DFT results

In the lab, SrCuO2 (Cmcm) shows an optical gap of 1.42 eV (roughly, for light polarised along the Cu–O chains, at 300 K, by optical absorption and photoreflectance, on a single crystal). Calculations on SrCuO2 (Cmcm) (+2% uniaxial strain along [010]) with r²SCAN+rVV10 yield a calculated band gap Eg of 0.0 eV.
Calculations on monoclinic La4SbAs2Te (P2/m) with TM yield a formation energy from the elements of -1.6 eV per atom.
With rVV10, we obtain for triclinic Cd2Pb4O4BrCl3 (P1) a hole conductivity effective mass (directional harmonic mean) of 1.266 m_0.
Calculations on trigonal Al2In4P3As3 (P3m1) (using the In4Ga2P3As3 cell parameters) with PBEsol yield a calculated min. direct gap of 0.520 eV.
Calculations on rhombohedral Al2NP (R3m) (+1.6% (10-10) biaxial strain, out-of-plane dimension fixed) with r²SCAN+D3(BJ) yield an E(ε) − E(0) of 7.335 meV per atom and a ⟨σ∥⟩ (tension positive) of 4.924 GPa.
With PET-OMAD-S (machine-learned potential), we obtain for monoclinic ScYTe4 (C2) a V/N of 28 Å3/atom.
With DD-RSH-CAM, we obtain for triclinic C31H27NO (P1) ((100) plane strained biaxially by +1.2%) a calculated min. direct gap of 4.355 eV.
Calculations on HgTl2PbBr4 (C2/m) with HSE06 yield a calculated band gap Eg of 2.4 eV.
Calculations on orthorhombic CuFeSi (Cmcm) (pressurized to 16 GPa) with PBEsol yield a cell parameter a of 3.845 Å, a length of lattice vector b of 6.658 Å, a lattice parameter c of 4.850 Å, a crystal density of 7.889 g cm⁻³, an avg. NN distance rNN of 2.287 Å and a minimum distance from Fe to its nearest neighbors of 2.425 Å.
Calculations on rhombohedral K5HBr4 (R-3m) with PET-MAD-S 1.6 (machine-learned potential) yield a lowest ω_opt(Γ) (< 0 if imaginary) of 34.59 cm-1.
Calculations on tetragonal K2TeCl4Br2 (I4/mmm) with OFR2 yield a hole conductivity effective mass (directional harmonic mean) of 1.287 m_0.
Calculations on tetragonal ZnHg2MgTe4 (I-4) with PBEsol yield a V/N of 32 Å3/atom.